crystal, symmetry, case, method, remark, result, lab value
Ag2O3, Fdd2, -, r²SCAN, -, a 10.51 Å; lattice constant b 12.92 Å; cell length c 3.681 Å; density 7.012 g/cc; average distance from each atom to its closest neighbor 1.984 Å; shortest bond length from Ag to its first coordination sphere 1.962 Å, "a = 10.49, b = 12.869, c = 3.664 Å (diffraction, on the paper's own axes), density 7.084 g/cm³"
Ba2Au6In, Fm-3m, -, PET-MAD-S 1.6 (machine-learned potential), -, G_Hill 17.71 GPa; Young's modulus (Voigt–Reuss–Hill average) 48.79 GPa; second-order elastic constant C11 95.06 GPa; second-order elastic constant C12 52.21 GPa; second-order elastic constant C44 15.59 GPa; νH 0.378, -
Al1 B2 Ga2 P5, "R3m, rhombohedral", same cell size and shape as Ga2AlB2As5, r²SCAN, -, average distance from each atom to its closest neighbor 2.214 Å; d_avg (P site to first-shell neighbours) 2.310 Å, -
trititanium aluminide, "P6_3/mmc, hexagonal", (11-20) in-plane biaxial strain of +0.5%, MACE-MPA-0+D3(BJ) (machine-learned potential), -, energy difference ΔE with respect to the unstrained lattice 0.485 meV/atom; mean in-plane stress σ∥ (positive = tensile) 0.984 GPa, -
Hg1 Mg2 Te4 Zn1, "Pmm2, orthorhombic", -, HSE, -, volume 33 Å3/atom, -
WAs, Cmcm, -3% biaxial strain in the (001) plane, HSE, -, volume 15 Å3/atom, -
O1 Se1 Sn1, "P3_1, trigonal", "biaxially strained by +1% in the (0001) plane, cell otherwise fixed", DFT-LDA, -, hole eff. mass (directional harmonic avg.) 1.311 m0, -
Au2 Mo1 Pd6, "C2/m, monoclinic", -, MACE-MPA-0 (machine-learned potential), -, volume 16 Å3/atom, -
Al1 Nb4 Ti5, "P4/mmm, tetragonal", -, r²SCAN, -, density 6.170 g/cc; average distance from each atom to its closest neighbor 2.800 Å; a 3.281 Å; cell length c 15.95 Å; average Nb-site bond length (14 nearest neighbors) 3.005 Å, -
Ag2 Hg1 Se2 Sn1 Te2, "C2, monoclinic", -, GGA-PBEsol, -, volume 30 Å3/atom, -
Fe6 Hf1 Ir1, "P4/mmm, tetragonal", -, OFR2, doubtful: it includes the strain energy of another functional's geometry, formation enthalpy -0.1 eV/atom, -
In1 Mg2 Rh1, "Cmcm, orthorhombic", -, r²SCAN, -, maximum first-shell Mg–neighbour separation r_max 3.066 Å, -